Calculated properties

Within r2SCAN, SbSO (I4/mmm) (+2% uniaxial strain along [110]) is found to have a lattice constant a of 3.858 Å, a lattice constant c of 14.27 Å, a density of 5.313 g/cm³, a mean distance to the nearest neighbour of 2.207 Å, a shortest distance from O to its first shell of neighbours of 2.283 Å and a longest distance from O to its first shell of neighbours of 2.283 Å.

the Y-Ni-Ag compound Y3NiAg2 (P4/mmm) was studied in PBEsol, where its lattice constant a equals 3.470 Å, its lattice constant c equals 10.69 Å, its density equals 6.977 g/cm³ and its mean distance to the nearest neighbour equals 3.004 Å.

Within r2SCAN, MoN2 (Fd-3m) is found to have a lattice constant a of 8.474 Å, a density of 2.706 g/cm³ and a mean distance to the nearest neighbour of 1.835 Å.

the Zr-Ag-In compound Zr2AgIn (Cmmm) was studied in r2SCAN, where its lattice constant a equals 4.438 Å, its lattice constant b equals 4.435 Å, its lattice constant c equals 8.459 Å, its density equals 8.082 g/cm³, its mean distance to the nearest neighbour equals 3.038 Å and its mean distance from In to its 12 nearest neighbours equals 3.125 Å.

When unstrained TmBi2O4Br (P4/mmm) is measured, a = 3.853, c = 9.137 Å (powder X-ray diffraction). Within PBEsol, TmBi2O4Br (P4/mmm) (-0.75% (001) biaxial strain) is found to have a lattice constant a of 3.816 Å, a lattice constant c of 9.159 Å, a density of 9.097 g/cm³, a mean distance to the nearest neighbour of 2.385 Å, a shortest distance from O to its first shell of neighbours of 2.221 Å and a longest distance from O to its first shell of neighbours of 2.345 Å.

the V-W-Rh-Pt compound VWRhPt (Pmmm) was studied in r2SCAN, where its lattice constant a equals 3.793 Å, its lattice constant b equals 3.849 Å, its lattice constant c equals 3.916 Å, its density equals 15.47 g/cm³ and its mean distance to the nearest neighbour equals 2.702 Å.

Within r2SCAN, the Ta-Au compound TaAu5 (C2/m) is found to have a lattice constant a of 12.31 Å, a lattice constant b of 2.875 Å, a lattice constant c of 6.181 Å, a density of 18.31 g/cm³, a mean distance to the nearest neighbour of 2.842 Å and a β of the conventional cell of 104.9 °.

Within r2SCAN, the Ba-Au-Ga compound BaAu2Ga2 (I4/mmm) is found to have a lattice constant a of 4.578 Å, a lattice constant c of 11.07 Å, a density of 9.600 g/cm³ and a mean distance to the nearest neighbour of 2.815 Å.

MgScNO (P4/mmm) (uniaxial [001] strain of +1.2%) was studied in r2SCAN, where its lattice constant a equals 3.107 Å, its lattice constant c equals 4.423 Å, its density equals 3.861 g/cm³, its mean distance to the nearest neighbour equals 2.197 Å, its shortest distance from O to its first shell of neighbours equals 2.197 Å and its longest distance from O to its first shell of neighbours equals 2.211 Å.

Within r²SCAN+D3(BJ), InGaS2 (indium gallium sulfide) (R3m) (uniaxial [0001] strain of -0.5%) is found to have a lattice constant a of 3.721 Å, a lattice constant c of 47.58 Å, a density of 4.342 g/cm³, a mean distance to the nearest neighbour of 2.428 Å, a shortest distance from Ga to its first shell of neighbours of 2.369 Å and a longest distance from Ga to its first shell of neighbours of 2.438 Å.

PtSeSO8 (Cm) (+1.6% biaxial strain in the (010) plane) was studied in r²SCAN+D3(BJ), where its lattice constant a equals 9.921 Å, its lattice constant c equals 4.727 Å, its density equals 4.791 g/cm³, its mean distance to the nearest neighbour equals 1.607 Å, its shortest distance from O to its first shell of neighbours equals 1.418 Å and its longest distance from O to its first shell of neighbours equals 1.717 Å.

Within r2SCAN, Ba3GaO (barium gallium oxide) (Pm-3m) is found to have a lattice constant a of 5.427 Å, a density of 5.170 g/cm³, a mean distance to the nearest neighbour of 2.938 Å and a mean distance from Ba to its 2 nearest neighbours of 2.714 Å.

Within r2SCAN, TaMo5 (Cmmm) (at 10 GPa) is found to have a lattice constant a of 4.431 Å, a lattice constant b of 9.407 Å, a lattice constant c of 4.437 Å, a density of 11.86 g/cm³, a mean distance to the nearest neighbour of 2.704 Å and a shortest distance from Mo to its first shell of neighbours of 2.691 Å.

Mg2In3GaO8 (magnesium indium gallium oxide) (R-3m) (-2.4% (11-20) biaxial strain) was studied in r2SCAN, where its lattice constant a equals 6.174 Å, its lattice constant c equals 14.75 Å, its density equals 5.914 g/cm³, its mean distance to the nearest neighbour equals 2.021 Å, its shortest distance from O to its first shell of neighbours equals 1.933 Å and its longest distance from O to its first shell of neighbours equals 2.172 Å.

Experiment gives AlSCl (orthorhombic) a density of 1.87 g/cm³. Within HSE06+D3, AlSCl (P3m1) is found to have a lattice constant a of 3.623 Å, a lattice constant c of 6.323 Å, a density of 2.183 g/cm³ and a mean distance to the nearest neighbour of 2.150 Å.

In2Ga2N3As (Pmm2) (+3.6% (010) biaxial strain) was studied in r2SCAN, where its lattice constant a equals 3.605 Å, its lattice constant b equals 3.518 Å, its lattice constant c equals 10.48 Å, its density equals 6.072 g/cm³, its mean distance to the nearest neighbour equals 2.135 Å and its shortest distance from N to its first shell of neighbours equals 2.030 Å.

InGa5BAs7 (R3m) (uniaxial [0001] strain of -1.5%) was studied in r2SCAN, where its lattice constant a equals 3.983 Å, its lattice constant c equals 67.48 Å, its density equals 5.367 g/cm³, its mean distance to the nearest neighbour equals 2.375 Å, its shortest distance from Ga to its first shell of neighbours equals 2.409 Å and its longest distance from Ga to its first shell of neighbours equals 2.438 Å.

Within r2SCAN, InTaO4 (C2/m) (+1.5% uniaxial strain along [010]) is found to have a lattice constant a of 13.15 Å, a lattice constant b of 3.947 Å, a lattice constant c of 6.932 Å, a density of 6.953 g/cm³, a mean distance to the nearest neighbour of 1.951 Å and a shortest distance from Ta to its first shell of neighbours of 1.812 Å.

Within r2SCAN, SnCd4Se5 (tin cadmium selenide) (I-4) (+1% (001) biaxial strain) is found to have a lattice constant a of 9.960 Å, a lattice constant c of 6.185 Å, a density of 5.214 g/cm³, a mean distance to the nearest neighbour of 2.688 Å, a shortest distance from Se to its first shell of neighbours of 2.664 Å and a longest distance from Se to its first shell of neighbours of 2.898 Å.

Sc2AlN3 (P-3m1) (-0.5% biaxial strain in the (0001) plane) was studied in r2SCAN, where its lattice constant a equals 3.076 Å, its lattice constant c equals 7.546 Å, its density equals 4.268 g/cm³, its mean distance to the nearest neighbour equals 2.159 Å, its shortest distance from N to its first shell of neighbours equals 2.102 Å and its longest distance from N to its first shell of neighbours equals 2.215 Å.

the Li-Zr-Cu compound LiZrCu4 (F-43m) was studied in r2SCAN, where its lattice constant a equals 6.916 Å, its density equals 7.076 g/cm³, its mean distance to the nearest neighbour equals 2.574 Å, its shortest distance from Cu to its first shell of neighbours equals 2.427 Å and its longest distance from Cu to its first shell of neighbours equals 2.463 Å.

SrAuSb (Amm2) was studied in r2SCAN, where its lattice constant a equals 4.547 Å, its lattice constant b equals 4.671 Å, its lattice constant c equals 8.100 Å, its density equals 7.844 g/cm³, its mean distance to the nearest neighbour equals 2.974 Å and its mean distance from Sr to its 12 nearest neighbours equals 3.528 Å.

Ga3AlAsSb3 (P3m1) (uniaxial [11-20] strain of -2%) was studied in r2SCAN, where its lattice constant a equals 4.252 Å, its lattice constant c equals 14.07 Å, its density equals 5.166 g/cm³, its mean distance to the nearest neighbour equals 2.570 Å, its shortest distance from As to its first shell of neighbours equals 2.471 Å and its longest distance from As to its first shell of neighbours equals 2.572 Å.

Within r2SCAN, BaCuSi (barium copper silicide) (P63/mmc) is found to have a lattice constant a of 4.176 Å, a lattice constant c of 9.998 Å, a density of 5.036 g/cm³ and a mean distance to the nearest neighbour of 2.765 Å.

Zn3CdSSe2Te (P1) (uniaxial [001] strain of +1.6%) was studied in r2SCAN, where its lattice constant a equals 5.810 Å, its lattice constant b equals 5.815 Å, its lattice constant c equals 7.199 Å, its density equals 5.236 g/cm³, its mean distance to the nearest neighbour equals 2.449 Å and its shortest distance from Zn to its first shell of neighbours equals 2.360 Å.

InBN2 (P-4m2) was studied in r2SCAN, where its lattice constant a equals 2.934 Å, its lattice constant c equals 4.660 Å, its density equals 6.361 g/cm³, its mean distance to the nearest neighbour equals 1.784 Å, its shortest distance from In to its first shell of neighbours equals 2.114 Å and its longest distance from In to its first shell of neighbours equals 2.114 Å.

Measurements on Ti3AlC2 (P63/mmc) find a = 3.08 Å (powder XRD) and a density of 4.2 g/cm³ (312 MAX phase). Within r2SCAN, Ti3AlC2 (P63/mmc) is found to have a lattice constant a of 3.069 Å, a lattice constant c of 18.64 Å, a density of 4.251 g/cm³ and a mean distance to the nearest neighbour of 2.230 Å.

Within r2SCAN, Hf4AuGeN2 (P-6m2) is found to have a lattice constant a of 3.242 Å, a lattice constant c of 13.63 Å, a density of 13.54 g/cm³ and a mean distance to the nearest neighbour of 2.398 Å.

CuPt-ordered GaAlAs2 (R3m) (-1.5% (0001) biaxial strain) was studied in r2SCAN, where its lattice constant a equals 3.952 Å, its lattice constant c equals 19.78 Å, its density equals 4.591 g/cm³, its mean distance to the nearest neighbour equals 2.432 Å, its shortest distance from As to its first shell of neighbours equals 2.430 Å and its longest distance from As to its first shell of neighbours equals 2.456 Å.

In experiments on unstrained HfC (Fm-3m), a = 4.636 Å (X-ray diffraction) and the density is 12.65 g/cm³ (ceramic). Within r2SCAN, rock-salt HfC (Fm-3m) (+3% biaxial strain in the (111) plane) is found to have a lattice constant a of 4.712 Å, a density of 12.11 g/cm³, a mean distance to the nearest neighbour of 2.356 Å, a shortest distance from C to its first shell of neighbours of 2.356 Å, a longest distance from C to its first shell of neighbours of 2.356 Å and a strain normal to the (111) plane of -1.419 %.

Li2AlIrO4 (lithium aluminum iridium oxide) (P2/m) was studied in r2SCAN, where its lattice constant a equals 5.019 Å, its lattice constant b equals 2.932 Å, its lattice constant c equals 5.165 Å, its density equals 6.906 g/cm³, its mean distance to the nearest neighbour equals 1.989 Å and its β of the conventional cell equals 110.0 °.

Within PBEsol, CaYCo2Ge2 (C2/m) is found to have a lattice constant a of 7.058 Å, a lattice constant b of 4.079 Å, a lattice constant c of 7.567 Å, a density of 5.977 g/cm³, a mean distance to the nearest neighbour of 2.564 Å and a mean distance from Y to its 12 nearest neighbours of 2.923 Å.